hybrid DFT (HSE06) gives LiLaSiS4 [Ama2] a computed min. direct gap of 3.56 eV. Experimentally, it has a band gap of 3.71 eV.

DFT (r2SCAN) gives double perovskite Bi2FeCrO6 a computed min. direct gap of 1.20 eV. Measurements on Bi2FeCrO6 (alloy, R3c) find a band gap of 2.7 eV (film, optical transmission).

HSEsol gives NaScSe2 [R-3m] a computed min. direct gap of 3.00 eV, a crystallographic density D_x of 4.19 g/cm^3 and a formation energy ΔE_cp relative to the most competing phases of -136 meV atom⁻¹.

DFT (r2SCAN) gives Na4MnN3 [C2/m] a computed min. direct gap of 0.25 eV.

hybrid DFT (HSE06) gives HfOSe [P213] a computed min. direct gap of 4.14 eV.

DFT-PBE gives AgCa2Ta3O10 [P4/mmm] a computed min. direct gap of 2.10 eV.

r²SCANh predicts that ordered MgSe0.2S0.8 [I4/m] has a computed min. direct gap of 4.11 eV, a crystallographic density D_x of 3.02 g/cm^3 and a formation energy ΔE_cp relative to the most competing phases of 11 meV atom⁻¹.

r²SCAN+rVV10 predicts that BaTaO2(OH)3 [P1] has a computed min. direct gap of 4.44 eV.

hybrid DFT (HSE06) gives KCu2NbSe4 [Ama2] a computed min. direct gap of 2.29 eV.

hybrid DFT (HSE06) predicts that NaNbO3 [Pna21] has a computed min. direct gap of 3.88 eV. Measurements on NaNbO3 (Pbcm) find a smallest direct gap of 4.45 eV (295 K, spectroscopic ellipsometry).

hybrid DFT (HSE06) predicts that Li4Ba3Cu2S6 [I4/mmm] has a computed min. direct gap of 1.76 eV.

hybrid DFT (HSE06) gives TlNbF6 [R-3] a computed min. direct gap of 5.28 eV.